DFT results

| crystal | space group | theory | V/N [Å^3/atom] | measured |
|---|---|---|---|---|
| CaCuPb3 | Pm-3m | r2SCAN meta-GGA | 29.5 | - |
| InTiNbO6 | P42nm | r2SCAN meta-GGA | 11.6 | - |
| CsYS2 | P6_3/mmc | r2SCAN meta-GGA | 29.1 | - |
| Bi3GaSe6 | C2 | r²SCAN+rVV10 | 28.6 | - |
| Ba2HgBr6 | R-3 | r2SCAN meta-GGA | 34.2 | - |
| Li2CuCoO4 | P2/m | r²SCAN+U | 8.2 | - |
| Lu2Cu2Pb | Cmmm | r²SCAN+rVV10 | 20.2 | - |
| MnCoRuGe | F-43m | r2SCAN meta-GGA | 12.8 | - |
| Na3In2As3 | Pmmn | r2SCAN meta-GGA | 25.3 | - |
| BaInGa3 | I-4m2 | r2SCAN meta-GGA | 24.2 | - |
| SrInAsO | R3m | r2SCAN meta-GGA | 23.5 | - |
| Sr2Zn2I | P-6m2 | r²SCAN+rVV10 | 30.7 | - |
| Ca3PbN | Pm-3m | DFT (PBEsol) | 23.0 | - |
| K3AuSe2 | R-3c | r²SCAN+rVV10 | 34.0 | volume = 34.49 Å³/atom (diffraction) |
| NaBaSb | Pnma | r²SCAN+rVV10 | 34.5 | - |
| beta-chromium oxyhydroxide | Pmn2_1 | r²SCAN+rVV10 | 7.7 | volume = 7.70 Å³/atom (diffraction) |
| Zn3Ge5As8 | P-4 | r2SCAN meta-GGA | 23.4 | - |
| Li2Ti(BO3)2 | R-3 | HSE06 hybrid DFT | 8.9 | - |
| Ta6Cu4Ga3 | P2_12_12_1 | r2SCAN meta-GGA | 14.9 | - |
| half-Heusler LiMgSb | F-43m | r2SCAN meta-GGA | 24.3 | - |
| ZIS | P3m1 | r²SCAN+rVV10 | 22.7 | ZnIn2S4 (R3m): volume = 22.90 Å³/atom (diffraction) |
| niobium monoselenide | P-6m2 | DFT (PBE) | 18.0 | - |
| Li3HSe | Pm-3m | r2SCAN meta-GGA | 12.2 | - |
| TaPtTl | F-43m | r2SCAN meta-GGA | 20.6 | - |
| Zn2MoO4Br2 | C2 | r²SCAN+D4 | 22.6 | - |
| Hg3Ga | Pm-3m | r2SCAN meta-GGA | 24.0 | - |
| La3MgON3 | R3m | r2SCAN meta-GGA | 17.4 | - |
| Cs2Sb2B2O7 | P-3m1 | r²SCAN+rVV10 | 16.1 | - |
| Hg2PI | P-4m2 | r2SCAN meta-GGA | 32.4 | - |
| LiGaF4 | Cmmm | r²SCAN+U | 10.4 | - |
| tin selenohypodiphosphate | R-3 | HSE06+D3 | 25.8 | Sn2P2Se6 (P21/c): volume = 25.25 Å³/atom (diffraction) |
| Y4HgTe3 | Pm-3m | r²SCAN+rVV10 | 28.7 | - |